Computed values

| Crystal | Symmetry | Case | Theory | Remark | V/N [Å^3/atom] | experimental value |
|---|---|---|---|---|---|---|
| Nb2AsP | Pc | -1.5% uniaxial strain along [100] | PET-OMAD-S (machine-learned potential) | - | 16 | - |
| Rb2KGdCl6 | Fm-3m | - | PBE+U | - | 36 | - |
| bcc Co | - | - | DFT-PBE | - | 11 | Co (Fm-3m): volume 11.17 Å³/atom (diffraction) |
| rhombohedral Hg$_{2}$PF | R3m | at 4.5 GPa | DFT-PBE | - | 19 | - |
| SiSn | I-4m2 | at 4 GPa | DFT (r2SCAN) | - | 21 | - |
| WMo3S5Se3 | Pm | +3% uniaxial strain along [010] | GFN1-xTB (tight binding) | doubtful: it relaxed to a cell whose proportions differ from the given one's by over 8% | 19 | - |
| ZrO2 | Pca21 | +1% biaxial strain in the (100) plane | rigid-ion Morse (force field) | - | 12 | unstrained ZrO2 (Pca21): volume 11.28 Å³/atom (diffraction) |
| ilmenite-type MnSnO3 | R-3 | -0.75% uniaxial strain along [1-100] | rigid-ion Morse (force field) | - | 12 | unstrained MnSnO3 (R-3): volume 12.02 Å³/atom (diffraction) |
| Ta3W2C5 | I4/mmm | -1.6% biaxial strain in the (001) plane | DFT-PBE | - | 11 | - |
| chalcopyrite InAgS$_{2}$ | I$\bar{4}$2d | - | DFT (LDA) | - | 23 | volume 24.16 Å³/atom (diffraction) |
| Pb3CdTe4 | Imma | -1.6% biaxial strain in the (100) plane | DFT-PBEsol | - | 31 | - |
| Ca3AsBr3 | Pm-3m | - | DFT (LDA) | - | 28 | - |